We ran GLLB-SC on C₂H₈IN (#12) and found that its reciprocal of the direction-averaged inverse hole effective mass is 1.818 mₑ.
When TiCo5Al4 (P4/mmm) (+3% uniaxial strain along [110]) is calculated with DFT-PBEsol, the magnetization M is 0.05 μB/atom.
When Ta₇Co₆ μ phase (+3% uniaxial strain along [0001]) is calculated with EAM (force field), the energy relative to the unstrained structure is 7.399 meV/atom and the applied uniaxial stress (σ > 0 for tension) is 5.301 GPa.
When cubic germanium(II) telluride (#225) is calculated with PBEsol0 (remark: doubtful), the calculated band gap Eg is 1.03 eV. In the lab, GeTe (amorphous) shows an optical gap of 0.7 eV (amorphous).
When GeS2 (P42/nmc) (at 2 GPa) is calculated with rVV10, the effective mass of electrons is 0.18 mₑ.
When TiSn3S4Te4 (C2) is calculated with PET-MAD-S 1.6 (machine-learned potential), the bulk modulus K is 36 GPa.
We ran DFT (LDA) on Ba2SrMoO6 (Fm-3m) and found that its Voigt–Reuss–Hill shear modulus is 44.14 GPa, its modulus of elasticity (Hill average) is 118.5 GPa, its elastic constant C11 is 260.5 GPa, its elastic constant C12 is 57.57 GPa and its elastic constant C44 is 23.32 GPa.
When KAu₂PSe₄ (#23) is calculated with rSCAN (remark: doubtful: it includes the strain energy of another functional's geometry), the formation energy is -0.41 eV/atom.
We ran rVV10 on Sn2NiF6 (P-3) (no spin) and found that its V/N is 13.6 Å3/atom.
We ran DFT-r2SCAN on CdMn2GeO6 (R3) (on the lattice of MgMn2GeO6) and found that its magnetization M is 0.20 μB/atom.
We ran DFT-r2SCAN on the beryllium arsenide BeAs₂ (#15) (-0.8% biaxial strain in the (001) plane) and found that its V/N is 18.8 Å3/atom.
We ran DFT (LDA) on ordered HfGe₀.₅Si₀.₅O₄ (#115) (+1.5% biaxial strain in the (001) plane) and found that its calculated direct band gap is 2.894 eV.
We ran DFT-r2SCAN on La3Cu3Bi4 (I-43d) (-1% uniaxial strain along [110]) and found that its V/N is 25.5 Å3/atom.
When the iridium tin telluride IrSnTe (#14) is calculated with DFT-r2SCAN, the effective mass of electrons is 0.55 mₑ.
When the cesium potassium indium bromide CsK₂InBr₄ (#139) (at 2 GPa) is calculated with GLLB-SC, the effective mass of electrons is 0.50 mₑ.
When the Ni-Pt compound NiPt (#38) (+1% uniaxial strain along [001]) is calculated with DFT-PBEsol, the DOS near EF (about ±0.2 eV) is 1.681 states/eV per atom, the near-EF spin polarization is -64.82 %, the maximum spin magnetic moment on a single atom is 0.790 Bohr magnetons, the energy relative to the unstrained structure is 0.928 meV/atom and the applied uniaxial stress (σ > 0 for tension) is 2.147 GPa. As measured, unstrained Ni0.5Pt0.5 (alloy, Fm-3m) has an ordered moment of 0.28 μB (for Ni, magnetic diffuse neutron scattering).
We ran DFT-r2SCAN on LuVPO (Pmma) (-1% biaxial strain in the (100) plane) and found that its magnetization M is 0.00 μB/atom.
We ran DFT-PBEsol on the zirconium tungsten germanide ZrWGe (#129) and found that its formation energy is -0.49 eV/atom.
When Al₃BNAs₃ (#8) is calculated with PET-MAD-S 1.6 (machine-learned potential), the V/N is 17.2 Å3/atom.
When the Ni-Ag-Sn compound NiAgSn₆ (#148) is calculated with DFT-HSE06, the formation energy is 0.06 eV/atom.
We ran MS-B86bl on LuHBrI (#164) (remark: doubtful: it includes the strain energy of another functional's geometry) and found that its formation energy is -1.23 eV/atom.
We ran rev-vdW-DF2 on N (elemental nitrogen) (#194) (remark: doubtful: a reported test of magnetic order or of stability may not show what is said of it) and found that its elastic constant C11 is 4.19 GPa, its elastic constant C12 is 2.12 GPa, its elastic constant C13 is 1.70 GPa, its elastic constant C33 is 8.98 GPa and its elastic constant C44 is -2.23 GPa. As measured, it has a C11 of 2.307 GPa (single crystal, 47.5 K, Brillouin scattering), a C12 of 1.454 GPa (single crystal, 47.5 K, Brillouin scattering), a C13 of 1.274 GPa (single crystal, 47.5 K, Brillouin scattering), a C33 of 2.488 GPa (single crystal, 47.5 K, Brillouin scattering) and a C44 of 0.32 GPa (single crystal, 63 K, Brillouin scattering).
When Ti2FeRuCo2Al2 (P-4m2) is calculated with MS-B86bl, the V/N is 12.6 Å3/atom.
We ran r²SCAN+D4 on the uranium bismuth oxide UBi₂O₆ (#164) and found that its V/N is 13.8 Å3/atom.